First-principles data

Task: estimate the r2SCAN meta-GGA result for Ta2CrOs (No. 123).
Answer: V/N 15.3 Å3/atom

Task: estimate the DFT (PBEsol) result for Ag5Al2 (No. 139).
Answer: V/N 16.1 Å3/atom

Task: estimate the MACE-MPA-0 (machine-learned potential) result for MoNi2Cu (No. 139).
Answer: V/N 12.3 Å3/atom

Task: estimate the r2SCAN+D3(BJ) result for C2H6Cl2SO (No. 4).
Answer: V/N 12.7 Å3/atom

Task: estimate the r2SCAN-L result for B2 UAs.
Answer: V/N 22.5 Å3/atom
Experimentally, UAs (Fm-3m) has a volume of 23.96 Å³/atom (diffraction).

Task: estimate the rVV10 result for TiSnTaS6 (P3m1).
Answer: V/N 21.1 Å3/atom

Task: estimate the rMS-RPBEl result for LaPtAu2 (No. 15).
Answer: V/N 21.3 Å3/atom

Task: estimate the r2SCAN meta-GGA result for SrCoMgGa2 (No. 123).
Answer: V/N 20.5 Å3/atom